Simulation summary

Compound	Symmetry	Case	Functional	Remark	Result	measured
PtAu2Zn	#119	-	PBEsol	-	electronic density of states near the Fermi level (within about 0.4 eV) 0.266 states/eV per atom	-
SrRh2As2	#139	Sn_{As}, 1 in 10	PBEsol	-	electronic density of states near the Fermi level (within about 0.4 eV) 0.645 states/eV per atom	-
La2AgBi	#123	-	PBEsol	-	electronic density of states near the Fermi level (within about 0.4 eV) 0.879 states/eV per atom	-
Ba3Pt7B2	#12	-	HSE06	-	electronic density of states near the Fermi level (within about 0.4 eV) 0.212 states/eV per atom	-
SrGeS3	Pm-3m	-	LDA	-	electronic density of states near the Fermi level (within about 0.4 eV) 0.500 states/eV per atom	-
GdAl2Si2	#164	Y_{Gd}, 1 in 6	SCAN+rVV10	-	electronic density of states near the Fermi level (within about 0.4 eV) 0.297 states/eV per atom; spin polarization ratio near the Fermi energy 6.11 %; total spin magnetic moment of the cell 36.68 μ_B; maximum local spin moment 6.969 μ_B	-
Co4FeNi3	#187	-	WC	-	electronic density of states near the Fermi level (within about 0.4 eV) 0.960 states/eV per atom; spin polarization ratio near the Fermi energy -57.40 %; maximum local spin moment 2.530 μ_B	-
BaCu6As2	#123	-	HSEsol	-	electronic density of states near the Fermi level (within about 0.4 eV) 0.172 states/eV per atom	-
TiWCrCo5	#38	-	r2SCAN	doubtful	electronic density of states near the Fermi level (within about 0.4 eV) 0.811 states/eV per atom; spin polarization ratio near the Fermi energy 10.15 %; maximum local spin moment 2.463 μ_B	-
Sr2RuRhSi2	#115	Ge_{Si}, 6.25% Ge	PBEsol	-	electronic density of states near the Fermi level (within about 0.4 eV) 0.534 states/eV per atom	-
Zr3CoRh2Cu3Si6	#22	-	AM05	-	electronic density of states near the Fermi level (within about 0.4 eV) 0.553 states/eV per atom	-
Ni6Ge2Si	P-62m	-	WC	-	electronic density of states near the Fermi level (within about 0.4 eV) 0.458 states/eV per atom	-
TiNbCN	#187	P_{C} (next to 5 Nb), 8.33% P	AM05	-	electronic density of states near the Fermi level (within about 0.4 eV) 0.496 states/eV per atom	-
Y2Ru2O7 (yttrium ruthenate)	#227	-	BEEF-vdW	-	electronic density of states near the Fermi level (within about 0.4 eV) 0.650 states/eV per atom; spin polarization ratio near the Fermi energy -30.05 %; maximum local spin moment 0.916 μ_B	ordered moment 1.36 μB (for Ru, roughly, by neutron scattering)
Fe2B (diiron boride)	#140	Ni_{Fe}, 1 in 16	HSE06	-	electronic density of states near the Fermi level (within about 0.4 eV) 0.296 states/eV per atom; spin polarization ratio near the Fermi energy -19.58 %; total spin magnetic moment of the cell 38.5 μ_B; maximum local spin moment 2.956 μ_B	-
ZrCu9In2	R-3m	neutral Cu vacancy (site 2 of 3), 36-atom cell	HSE06	-	electronic density of states near the Fermi level (within about 0.4 eV) 0.374 states/eV per atom	-
Sr2RhPtN	#123	-	vdW-DF3-opt1	-	electronic density of states near the Fermi level (within about 0.4 eV) 0.412 states/eV per atom	-
FePd2Ni5	#139	neutral V_{Fe}, 32-atom cell	PBEsol	-	electronic density of states near the Fermi level (within about 0.4 eV) 1.238 states/eV per atom; spin polarization ratio near the Fermi energy -46.47 %; total spin magnetic moment of the cell 22.89 μ_B; maximum local spin moment 2.851 μ_B	-
MoWRh6Al4	#139	-	optPBE-vdW	-	electronic density of states near the Fermi level (within about 0.4 eV) 0.435 states/eV per atom; mixing energy relative to WRh3Al2 and MoRh3Al2 in the P4/mmm structure -1.670 meV per atom	-
hexagonal titanium diboride	-	Cr_{Ti}, 25% Cr	vdW-DF	-	electronic density of states near the Fermi level (within about 0.4 eV) 0.283 states/eV per atom; spin polarization ratio near the Fermi energy 14.97 %; total spin magnetic moment of the cell 1.297 μ_B; maximum local spin moment 1.347 μ_B	-
TiAuAl2	#123	neutral V_{Al}, 32-atom cell	HSE03	-	electronic density of states near the Fermi level (within about 0.4 eV) 0.438 states/eV per atom	-
C15 TaV2	-	Ga_{V}, 1 in 16	r2SCAN	-	electronic density of states near the Fermi level (within about 0.4 eV) 0.931 states/eV per atom	-
HfSnS3Te	Cm	-	r²SCAN+D3(BJ)-ATM	-	electronic density of states near the Fermi level (within about 0.4 eV) 0.075 states/eV per atom	-
TiTa3Mn8	P3m1	V substituting for Ta (next to 12 Mn, 3 Ta and 1 Ti), 1 in 9	PBEsol	-	electronic density of states near the Fermi level (within about 0.4 eV) 1.403 states/eV per atom; maximum local spin moment 0.000 μ_B; spin polarization ratio near the Fermi energy 0.12 %	-
Sc5As2Se2	#64	Y_{Sc} (next to 4 As and 2 Se), 1 in 20	HISS	-	electronic density of states near the Fermi level (within about 0.4 eV) 0.553 states/eV per atom	-
BaMg4In8	#12	neutral H_{i}, 26-atom cell	LDA	-	electronic density of states near the Fermi level (within about 0.4 eV) 0.384 states/eV per atom	-
AlGaPAs	I-4m2	-	HSE06	-	electronic density of states near the Fermi level (within about 0.4 eV) 0.338 states/eV per atom	-
Y4GeBiSe2	#10	Pb_{Bi}, 1 in 4	r2SCAN	-	electronic density of states near the Fermi level (within about 0.4 eV) 0.241 states/eV per atom	-
Hf3TaS2Se6	#10	-	HSE06+D3(BJ)	-	electronic density of states near the Fermi level (within about 0.4 eV) 0.246 states/eV per atom	-
TaPd2Cu	#139	neutral Cu_{Pd}, 32-atom cell	optB88-vdW	-	electronic density of states near the Fermi level (within about 0.4 eV) 0.607 states/eV per atom	-
MnFeGa	I4mm	-	AM05	-	electronic density of states near the Fermi level (within about 0.4 eV) 0.907 states/eV per atom; spin polarization ratio near the Fermi energy 9.01 %; maximum local spin moment 0.717 μ_B	-
Au3O4	P21/c	-	HSEsol	-	electronic density of states near the Fermi level (within about 0.4 eV) 0.293 states/eV per atom	-